formula & space group & case & method & atomic volume [Å3/atom] & lab value \\
\hline
MnMoBr6 & R-3 & - & r²SCAN+U+rVV10 & 26.6 & - \\
Ag$_3$NbS$_4$ & No. 215 & - & r²SCAN+rVV10 & 26.8 & - \\
Hf4Rh5Sn4 & P-43m & - & r²SCAN & 19.5 & - \\
NaLuHg$_2$F$_6$ & No. 63 & - & r²SCAN & 15.7 & - \\
LiGaBr$_3$ & No. 11 & - & r²SCAN+rVV10 & 26.5 & - \\
Ce$_2$NiN$_2$ & No. 139 & - & r²SCAN & 15.1 & - \\
RbVCl$_3$ & No. 194 & - & r²SCAN+rVV10 & 24.8 & volume = 25.77 Å³/atom (diffraction) \\
BaCo2Ga6Al3 & P6/mmm & - & r²SCAN & 17.3 & - \\
BaIrSi & P4/nmm & - & GGA-PBE & 28.4 & - \\
KAuI$_3$ & No. 14 & without spin polarization & r²SCAN+rVV10 & 37.8 & KAuI3 (P21/c): volume = 39.01 Å³/atom (diffraction) \\
Cr$_2$S$_2$BrCl & No. 25 & - & r²SCAN+rVV10 & 21.1 & - \\
Ba4Fe3TiO12 & Cm & - & r²SCANh & 12.6 & - \\
ZnI$_2$ & No. 122 & - & r²SCAN+rVV10 & 36.1 & - \\
Tl4(SeO3)(SeO4) & Cm & - & r²SCAN+rVV10 & 19.5 & - \\
K$_2$Zn$_3$SiAs$_4$ & No. 21 & - & HSE06 & 23.9 & - \\
Cs$_2$LiScCl$_6$ & No. 225 & - & r²SCAN+rVV10 & 26.3 & Cs2LiScCl6 (R-3m): volume = 27.66 Å³/atom (diffraction) \\
LaPt$_5$Sn & No. 166 & - & r²SCAN & 18.8 & - \\
Hf$_5$Re$_2$ & No. 194 & - & r²SCAN & 20.1 & - \\
LiBeF$_3$ & No. 20 & - & GGA-PBE & 11.8 & - \\
Co$_2$TeO$_6$ & No. 18 & - & r²SCAN & 10.0 & - \\
YSi & Pnma & - & r²SCAN & 21.7 & - \\
Sc$_2$RuIn & No. 225 & - & GGA-PBE & 19.3 & Sc2RuIn (P4/mmm): volume = 19.23 Å³/atom (293 K, diffraction) \\
Sr3CdCl8 & R-3m & - & vdW-DF3-opt2 & 26.6 & - \\
Ca$_3$BN$_3$ & No. 63 & - & r²SCAN & 13.4 & Ca3BN3 (P4/mmm): volume = 14.78 Å³/atom (diffraction) \\
TaV$_2$B$_6$ & No. 191 & - & GGA-PBE & 8.3 & - \\
alpha-CoI$_2$ & No. 164 & - & r²SCAN+U & 33.4 & - \\
Cs$_3$NiO$_2$(CO$_3$) & No. 2 & - & r²SCAN+U & 21.6 & - \\
alpha-V$_3$S & - & - & r²SCAN & 12.5 & volume = 12.86 Å³/atom (diffraction) \\
TaC & No. 194 & - & r²SCAN & 11.3 & TaC (Fm-3m): volume = 11.04 Å³/atom (diffraction) \\
VOCl & No. 59 & - & r²SCAN+U & 17.1 & volume = 16.44 Å³/atom (diffraction) \\
Eu(OH)Cl & P63mc & - & r²SCAN+rVV10 & 17.6 & - \\
Fe$_7$RhH & No. 8 & - & r²SCAN & 11.1 & - \\